Crystal  Space group  System  Functional  Remark  Result  observed
CsNa2Sb  Fm-3m  -  OFR2  -  electron effective mass 0.30 m_0  -
Nb5V2  I4/mmm  ε_biax = -1.2% in the (001) plane  PBEsol  -  E_strain 4.524 meV atom⁻¹; direction-averaged in-plane stress σip (positive for tension) -3.418 GPa  -
AlAsO4  Cmcm  -  PBEsol  -  formation energy per atom -1.95 eV per atom  AlAsO4 (P3121): formation enthalpy -1431.1 kJ/mol (298.15 K)
Hf3RuRh2  P4/mmm  -  AM05  -  near-Fermi-level density of states (DOS, window half-width ≈ 0.2 eV) 0.741 states/eV per atom  -
Li2AgAuSb4  P1  -  PET-MAD-S 1.6 (machine-learned potential)  -  bulk elastic modulus 18 GPa  -
Cd2AuZn3  R-3m  ε_biax = +1% in the (0001) plane  r2SCAN  -  out-of-plane strain ε⊥ for the (0001) orientation -0.690 %  -
Cd4AsSe2I  Aem2  -  HSE06  -  formation energy per atom -0.57 eV per atom  -
InGa6N4Sb3  Cm  -  PET-OMat-S (machine-learned potential)  without LO-TO splitting  highest optical phonon frequency at Γ 695 cm-1  -
Au4CuZnGa2  P4/mmm  at the lattice parameters of Rh4CuZnGa2  PBEsol  -  calculated band gap 0.00 eV  -
Mn4Co8ZnIn3  Pm-3m  -1% biaxial strain in the (110) plane  HSE06  -  net magnetic moment μ 1.74 μ_B/atom  -
Pb3CdS2Se2  R-3m  -  PBEsol  -  volume per atom 25.4 Å³/atom  -
Co4Pd5PtNi2  P1  P1 atomic arrangement with 25% mixed pairs  r2SCAN  -  volume per atom 13.2 Å³/atom  -
C11H12FIN4O3  P1  at a pressure of 2 GPa  r2SCAN+rVV10  doubtful  electron effective mass 1.59 m_0  -
Si2H7NS  Cc  +1.5% biaxial strain parallel to (001), zero out-of-plane strain  r2SCAN+rVV10  -  electron effective mass 0.59 m_0  -
Ca2CuGa3Al4  P-4m2  -  r2SCAN+rVV10  -  formation energy per atom -0.37 eV per atom  -
Mg4SSe2Te  C2  -  SCAN  doubtful: it includes the strain energy of another functional's geometry  ΔE vs. P-4m2 order -1.131 meV atom⁻¹  -
In2ScAl5N8  Cm  -  r2SCAN  -  average distance from the Sc site to its 4 nearest neighbors 2.065 angstrom  -
TaCo2Al5  I4/mmm  -  r2SCAN  -  near-Fermi-level density of states (DOS, window half-width ≈ 0.2 eV) 0.158 states/eV per atom; Voigt–Reuss–Hill shear modulus 117.2 GPa; isotropic Young's modulus in the Voigt–Reuss–Hill (VRH) scheme 283.2 GPa; C11 313.2 GPa; C12 85.97 GPa; C13 97.20 GPa  -
Sr2Mn4Si3Ge  Amm2  at a pressure of 8 GPa  r2SCAN  doubtful: the cells may be in different spin or electronic states, so their differences needn't come from the stated change  near-Fermi-level density of states (DOS, window half-width ≈ 0.2 eV) 0.461 states/eV per atom; spin polarisation of the electronic states near the Fermi level -34.15 %; largest local magnetic moment (spin contribution) 2.519 μ_B  -
VSnPtSe6  Cm  spins alternating (001) planes  HSE06+D3(BJ)  -  largest local magnetic moment (spin contribution) 1.865 μ_B  -
Co6SnTeSe  I4mm  no spin  HSE06  -  calculated band gap 0.00 eV  -
MoCo  Pm-3m  -  WC  not the ground state  net magnetic moment μ 1.00 μ_B/atom  -
Cu2TiSe2Te  Imm2  ε_biax = -1.5% in the (001) plane  r2SCAN  -  volume per atom 23.2 Å³/atom  -
Ru3Ge  Pm-3m  -  MS2  -  near-Fermi-level density of states (DOS, window half-width ≈ 0.2 eV) 1.139 states/eV per atom; average Fermi velocity 2.807 10⁵ m/s; spin polarisation of the electronic states near the Fermi level 0.78 %; largest local magnetic moment (spin contribution) 0.786 μ_B  -
ordered CaS0.8Se0.2  C2/m  -  HSE06  doubtful: it includes the strain energy of another functional's geometry  formation energy per atom -2.28 eV per atom  -
Ge2PbSe2Te2  C2/m  -  mBEEF  -  near-Fermi-level density of states (DOS, window half-width ≈ 0.2 eV) 0.407 states/eV per atom  -
SrPd2Si2  P4/nmm  -  PBEsol  -  near-Fermi-level density of states (DOS, window half-width ≈ 0.2 eV) 0.462 states/eV per atom; Voigt–Reuss–Hill shear modulus 40.30 GPa; isotropic Young's modulus in the Voigt–Reuss–Hill (VRH) scheme 107.4 GPa; C11 166.4 GPa; C12 59.78 GPa; C13 89.56 GPa  -
CdHg3Sn2Si2P8  C2  -  optB86b-vdW  -  calculated band gap 0.00 eV  -
chalcopyrite AgGaSe2  -  -  WC  -  volume per atom 24.7 Å³/atom  volume 24.42 Å³/atom (diffraction)
trirutile-type MgTa2O6  -  -4.5% biaxial strain parallel to (001), zero out-of-plane strain  r2SCAN  -  hole conductivity effective mass (directional harmonic mean) 1.693 m_0; E_strain 70.32 meV atom⁻¹; direction-averaged in-plane stress σip (positive for tension) -24.39 GPa  -
Sr4TiCoO8  Cmmm  at a pressure of 4 GPa  MACE-MPA-0 (machine-learned potential)  -  volume per atom 13.1 Å³/atom  -
CrRhPtPd  P4mm  ε_biax = -3% in the (100) plane  PBEsol  -  near-Fermi-level density of states (DOS, window half-width ≈ 0.4 eV) 0.965 states/eV per atom; largest local magnetic moment (spin contribution) 1.145 μ_B; E_strain 41.72 meV atom⁻¹; direction-averaged in-plane stress σip (positive for tension) -17.31 GPa  -